First-principles data

* V3Mn3Si2 (R32): DFT (r2SCAN) (remark: 65% if the elements aren't told apart) share of the equilibrium shape on its main form of face 35 %
* o-HfO2 (Pca2_1, #29), point defect Co_i: DFT (r2SCAN) binding energy of one added Co atom -4.22 eV, volume that one added Co atom takes up 8.5 Å³, change of the cell's net moment with one Co atom added 1 μB
* double perovskite Sr2AlNbO6: GLLB-SC computed excess of the least direct gap over the band gap in GLLB-SC 0.00 eV
* tetragonal Cs2CaH4 (I4/mmm, #139): DFT (r2SCAN) bulk modulus 16 GPa
* orthorhombic BaCd2O3 (110) surface (Pmmn, #59), slab: large: the study of adsorption in HSE06 (starting from r²SCAN's structures) adsorption energy of OH by HSE06 1.40 eV
* orthorhombic ZrCoP (Pnma, #62): DFT (PBEsol) density 7.41 g/cm³, energy above competing phases -103 meV/atom, states at Fermi level 0.15 per eV per atom
* monoclinic Ag2ZnSiS4 (Pc, #7): hybrid DFT (HSE06) computed band gap 3.0 eV [measured: band gap 3.28 eV (monoclinic, direct)]
* orthorhombic Ba2La3Si7 (Cmcm, #63): DFT (r2SCAN) magnetic moment 0.0 μB/atom
* Sr7MnAl16Si16O64 (P-3): hybrid DFT (HSE06) computed band gap 6.2 eV
* monoclinic Ca4BiBr5 (C2/m, #12): r²SCAN+rVV10 magnetic moment 0.0 μB/atom
* delafossite CuScO2 (R-3m, #166): r²SCAN+rVV10 volume 13 Å³/atom [measured: volume 12.75 Å³/atom (diffraction)]
* Hf4NbC4 (I4/m): DFT (r2SCAN) volume 14 Å³/atom
* monoclinic Mg2CdS3 (C2/m, #12): r²SCAN+rVV10 volume 18 Å³/atom
* monoclinic BeP2 (110) surface (C2/c, #15): DFT (r2SCAN) surface energy 1.1 J/m2
* monoclinic CrFe3As4 (101) surface (Pm, #6): RPBE adsorption energy of H by RPBE -0.20 eV
* monoclinic HfZr4O (331) surface (C2/c, #15): DFT (r2SCAN) surface energy 1.9 J/m2
* Mn2Ge3O8 (C2/m): r²SCAN+U volume 11 Å³/atom
* triclinic AgSc7B24O48 (P1, #1): DFT (r2SCAN) shear modulus 25 GPa, Young's modulus 63 GPa
* orthorhombic La3Zn11 (013) surface (Immm, #71): r²SCAN+rVV10 surface energy 1.2 J/m2
* cubic ordered Hg0.25Cd0.75S (P-43m, #215): r²SCAN+rVV10, harmonic lowest optical phonon at Γ (negative if imaginary) by r2SCAN 31 cm⁻¹, highest phonon at Γ without the LO shift by r2SCAN 290 cm⁻¹, lowest phonon among the waves that double the cell (negative if imaginary) by r2SCAN 25 cm⁻¹, most imaginary phonon (negative, or 0 if there is none) by r2SCAN 0 cm⁻¹, top of the phonon spectrum by r2SCAN 301 cm⁻¹, mean phonon frequency by r2SCAN 169 cm⁻¹
* HfTaSi (Fmmm), (011) surface: DFT (r2SCAN) surface energy 2.5 J/m2
* α-TiNI: r²SCAN+rVV10 volume 21 Å³/atom [measured: volume 20.68 Å³/atom (diffraction)]
* monoclinic Nb2Te (C2/m, #12): r²SCAN+D4 bulk modulus 120 GPa
* Tl2Hf(BO3)2 (R-3m): r²SCAN+rVV10 density 7.69 g/cm³, energy above competing phases -8 meV/atom, cohesive energy 6.22 eV/atom
* tetragonal CuHg2GaTe4 (I-42m, #121): QSGW with the vertex band gap by QSGW with the vertex 0.63 eV, least direct gap by QSGW with the vertex 0.63 eV
* tetragonal CeB4 (211) surface (P4/mbm, #127): DFT (r2SCAN) work function 3.8 eV
* BaZn2O3 (Cmc21): hybrid DFT (HSE06) computed band gap 3.5 eV
* tetragonal LaFe4Al8 (I4/mmm, #139): r²SCAN, at 300 K with vibrations volume at 300 K with vibrations by r2SCAN 15.48 Å³ per atom
* monoclinic Pb7BeTi12O32 (Cm, #8): HSE06+D3 formation energy -2.6 eV/atom
* rhombohedral GeTe: r²SCAN+rVV10 volume 27 Å³/atom [measured: GeTe (Fm-3m): volume 27.16 Å³/atom (diffraction)]
* Na3SnSb3 (Cm), (001) surface: DFT (r2SCAN) (remark: on the second side of (001), O next to Na, H to Na and Sb) barrier to splitting adsorbed H2O in r2SCAN 0.68 eV, transition-state energy for splitting H2O in r2SCAN -0.026 eV
* orthorhombic Cu2HgSiS4 (Pmn2_1, #31): hybrid DFT (HSE06) computed least direct gap 1.64 eV, computed band gap with spin-orbit coupling 1.64 eV